Simulation summary

In2Al4P3Sb3 (space group P3m1, trigonal)
functional: B1WC
calculated band gap: 0.41 eV

HfZn (space group P4/mmm, tetragonal)
functional: optB88-vdW
volume: 17.8 Å³/atom

wurtzite zinc sulfide, +2% biaxial strain in the (10-10) plane
functional: GGA-PBEsol
volume: 19.6 Å³/atom
experiment: unstrained ZnS (P63mc): volume 19.81 Å³/atom (diffraction)

CsKNaP (space group P-3m1, trigonal)
functional: HSE
calculated smallest direct gap: 0.753 eV

Li2CaCl2Br2 (space group Cmmm)
functional: PBEsol+D3(BJ)
hole mass (harmonic mean over directions): 0.758 m_e

Cs6OS2 (space group P-3m1, trigonal)
functional: HSE06+BSE
binding energy of the lowest direct exciton: 0.750 eV

BeZn4SeTe4 (space group Imm2, orthorhombic), +1% biaxial strain in the (100) plane
functional: HSEsol
calculated band gap: 2.16 eV

NaLiAl2Te4 (space group I-4)
functional: HSE
calculated smallest direct gap: 3.293 eV